Lattice constant c: calculated and measured

### EuAu5 (P6/mmm)
| source | value | notes |
|---|---|---|
| DFT (PBEsol) | 4.609 Å | calculated |
| expt. | 4.575 Å | diffraction |

### EuCl3 (P63/m)
| source | value | notes |
|---|---|---|
| DFT (PBEsol) | 4.111 Å | calculated |
| expt. | 4.133 Å | powder X-ray diffraction |
| expt. | 4.13 Å | hexagonal |

### Fe3GeTe2 (P63/mmc)
| source | value | notes |
|---|---|---|
| rVV10 | 16.64 Å | calculated |
| r2SCAN+D3(BJ) | 16.54 Å | calculated |
| expt. | 16.33 Å | layered hexagonal |
| expt. | 16.396 Å | hexagonal layered, diffraction |

### Tm (P63/mmc)
| source | value | notes |
|---|---|---|
| DFT (PBE) | 5.929 Å | calculated |
| expt. | 5.554 Å | α, hP2, 298 K |
| expt. | 5.575 Å | hexagonal |
| expt. | 5.551 Å | hcp, 298 K |

### langasite-type Ba3Zn3P2TeO14
| source | value | notes |
|---|---|---|
| DFT (PBE) | 5.352 Å | calculated |
| expt. | 5.282 Å | 293 K, diffraction |

### YbRhIn5 (P4/mmm)
| source | value | notes |
|---|---|---|
| DFT (r2SCAN) | 7.452 Å | calculated |
| expt. | 7.442 Å | diffraction |
| expt. | 7.447 Å | single crystal, single-crystal X-ray diffraction |

### δ-Pd2Al3
| source | value | notes |
|---|---|---|
| DFT (r2SCAN) | 5.167 Å | calculated |
| DFT (PBEsol) | 5.164 Å | calculated |
| DFT (PBE) | 5.2 Å | calculated |
| expt. | 5.15 Å | - |
| expt. | 5.167 Å | - |

### D019 WIr3
| source | value | notes |
|---|---|---|
| DFT (r2SCAN) | 4.399 Å | calculated |
| DFT (PBEsol) | 4.385 Å | calculated |
| expt. | 4.394 Å | powder, time-of-flight neutron diffraction |
| expt. | 4.39 Å | diffraction |

### PbFCl-type TbOCl
| source | value | notes |
|---|---|---|
| DFT (PBEsol) | 6.606 Å | calculated |
| expt. | 6.645 Å | tetragonal |
| expt. | 6.656 Å | 293 K, powder X-ray diffraction |

### C14 Be2Re
| source | value | notes |
|---|---|---|
| DFT (PBEsol) | 7.091 Å | calculated |
| expt. | 7.09 Å | MgZn2 type (C14) |
| expt. | 7.101 Å | MgZn2 type |

### Mn2As (P4/nmm)
| source | value | notes |
|---|---|---|
| DFT (PBEsol) | 6.246 Å | calculated |
| DFT (r2SCAN) | 6.526 Å | calculated |
| expt. | 6.27 Å | Cu2Sb type |
| expt. | 6.28 Å | tetragonal Cu2Sb-type |
| expt. | 6.25 Å | Cu2Sb type |

### HfPtAl (P-62c)
| source | value | notes |
|---|---|---|
| DFT (r2SCAN) | 7.162 Å | calculated |
| expt. | 7.115 Å | polycrystal, X-ray powder diffraction |

### URh2Ge2 (I4/mmm)
| source | value | notes |
|---|---|---|
| DFT (PBEsol) | 10.34 Å | calculated |
| expt. | 9.771 Å | ThCr2Si2 type, polycrystal |

### CuAlTe2 (I-42d)
| source | value | notes |
|---|---|---|
| B3LYP | 12.18 Å | calculated |
| DFT (PBE) | 12.11 Å | calculated |
| optB88-vdW | 12.1 Å | calculated |
| vdW-DF3-opt2 | 12.02 Å | calculated |
| DFT (r2SCAN) | 12 Å | calculated |
| expt. | 11.77 Å | chalcopyrite, 298 K |
| expt. | 11.8 Å | chalcopyrite, 298 K |
| expt. | 11.78 Å | experimental value quoted from Hahn et al. |

### RbAlF4 (P4/mmm)
| source | value | notes |
|---|---|---|
| DFT (r2SCAN) | 6.269 Å | calculated |
| hybrid DFT (HSE06) | 6.349 Å | calculated |
| expt. | 6.306 Å | diffraction |
| expt. | 6.27 Å | H0_8 |

### Cs2HfF6 (P-3m1)
| source | value | notes |
|---|---|---|
| PBE0 | 5.089 Å | calculated |
| DFT (PBEsol) | 4.992 Å | calculated |
| DFT (PBE) | 5.151 Å | calculated |
| DFT-LDA | 4.769 Å | calculated |
| DFT (r2SCAN) | 4.973 Å | calculated |
| expt. | 5 Å | diffraction |